Simulation summary

HSEsol run on OSSr2 (R-3m, #166), cell parameters taken from Ba2OS finished: theoretical smallest direct gap = 3.323 eV
PBEsol run on CdTe2Zn (Pmc2_1, #26) (remark: doubtful) finished: ε_s = 11.3
optB88-vdW run on CuGa3P2Te2 (P-4m2, #115) finished: theoretical bandgap energy = 0.20 eV
WC run on w-AsB, under uniaxial strain of -3% in the [0001] direction finished: V/N = 13.3 Å³/atom [expt.: unstrained AsB (F-43m): volume = 13.63 Å³/atom (diffraction)]
PET-MAD-S 1.6 (machine-learned potential) run on Al3Ti4 (P6/mmm, #191) finished: polycrystalline shear modulus in the Voigt-Reuss-Hill approximation = 83.28 GPa, Young's modulus E in the Hill approximation = 198.7 GPa, C11 = 218.7 GPa, C12 = 45.28 GPa, C13 = 57.99 GPa, C33 = 209.9 GPa
HSE06 run on face-centered tetragonal In (remark: doubtful: the k-mesh, or the interpolation on it, may be too coarse) finished: density of states within about 0.2 eV of the Fermi energy = 0.381 states/eV per atom
r2SCAN run on InBSb2 (P-4m2) finished: density of states within about 0.2 eV of the Fermi energy = 0.075 states/eV per atom
vdW-DF-cx run on CuZn6 (Fm-3m) finished: V/N = 14.6 Å³/atom
rev-vdW-DF2 run on Ge2Mo5Si3 (P4/mmm, #123) finished: density of states within about 0.2 eV of the Fermi energy = 0.999 states/eV per atom
PBEsol run on BrF4Na (I-4, #82) (remark: doubtful) finished: softest optical mode frequency at q = 0 (negative if unstable) = 57.40 cm^-1
HSE06 run on GeSi5Sn2 (Cmm2, #35) finished: theoretical smallest direct gap = 0.742 eV
HSE06+D3(BJ) run on Cl4SSc4Se3 (Fmm2, #42), biaxially strained by +2% in the (001) plane, cell otherwise fixed finished: softest optical mode frequency at q = 0 (negative if unstable) = 82.57 cm^-1